Simulation summary

Hf2V3Ag (R-3m) by PBEsol => bulk resistivity × MFP, basal plane 10.37 10⁻¹⁶ Ω m², product of resistivity and electron mean free path along the c direction 13.75 10⁻¹⁶ Ω m², isotropic Poisson ratio (VRH) 0.304, longitudinal sound velocity vl (polycrystalline) 4.966 km s⁻¹, polycrystalline shear wave velocity 2.635 km s⁻¹, Debye characteristic temperature from elastic data 345.9 K
SrLiIn4Pd2 (Immm) by LDA => DOS near EF (about ±0.2 eV) 0.398 states/eV per atom
ScBS3 (C2/m) by r2SCAN => directionally averaged hole effective mass (harmonic mean) 0.797 m₀
ScAuTe2 (R-3m) by r2SCAN => me* 0.27 m₀
CaNi2PdZn2 (P-3m1) by HSE03 => lowest optical phonon frequency at Γ (imaginary shown as negative) 94.85 cm⁻¹
BeCdSi2As4 (I-4) by PET-OMAD-S (machine-learned potential) => arithmetic mean of the Voigt and Reuss shear moduli 39.62 GPa, Hill Young's modulus EH 100.2 GPa, stiffness matrix element C11 108.0 GPa, stiffness matrix element C12 52.63 GPa, stiffness matrix element C13 53.07 GPa, stiffness matrix element C33 105.6 GPa
ScRu3B2 (P6/mmm) by r2SCAN+SOC => E_f -0.48 eV atom⁻¹
Sn3P4 (P-43m) by PBEsol => stiffness matrix element C44 38.30 GPa, isotropic Poisson ratio (VRH) 0.224, longitudinal sound velocity vl (polycrystalline) 4.184 km s⁻¹, polycrystalline shear wave velocity 2.495 km s⁻¹, Debye characteristic temperature from elastic data 284.3 K
Na3Li3TePo2 (Imm2), +0.75% uniaxial strain along [001] by PBEsol+SOC => calculated band gap 1.13 eV
InSn (P4/mmm), at a pressure of 4 GPa by PBEsol => lowest optical phonon frequency at Γ (imaginary shown as negative) 32.19 cm⁻¹
Ni6In5Sn (R32) by BLYP => DOS near EF (about ±0.4 eV) 0.517 states/eV per atom
MgZnO2 (P4/nmm), at a pressure of 2 GPa by r2SCAN => calculated band gap 2.75 eV [measured: MgZnO2 (alloy, P63mc): band gap 4.5 eV (film)]